First-principles data

strontium tin phosphide SrSnP (space group P4/nmm) | r2SCAN | atomic volume 28.7 Å3/atom
Li2MgTiO4 (space group I-4m2) | r2SCAN | atomic volume 8.9 Å3/atom
Li6ZnCl8 (space group Fm-3m) | HSE06 | atomic volume 18.0 Å3/atom
Ba-Ag compound BaAg2 (space group Imma) | r2SCAN | atomic volume 28.4 Å3/atom; vs experimental value: volume = 27.99 Å³/atom (293 K, diffraction)
sodium gold arsenide Na2AuAs (space group Cmcm) | r2SCAN | atomic volume 22.4 Å3/atom
Bi5O2S5 (space group C2/m) | r2SCAN | atomic volume 23.0 Å3/atom
samarium indium sulfide SmInS3 (space group Pmc21) | r2SCAN | atomic volume 23.4 Å3/atom
Li-Ca-In compound LiCa4In3 (space group R-3m) | r2SCAN | atomic volume 28.6 Å3/atom
CsLiBrCl (space group P4/nmm) | r2SCAN+rVV10 | atomic volume 29.7 Å3/atom
alpha-cristobalite germanium(IV) oxide (space group P41212) | r2SCAN | atomic volume 14.7 Å3/atom; vs experimental value: GeO2 (P42/mnm): volume = 9.20 Å³/atom (diffraction)
Sr3Ag11 (space group Immm) | PBEsol | atomic volume 21.9 Å3/atom
W2O5 (space group Cmmm) | r2SCANh | atomic volume 13.1 Å3/atom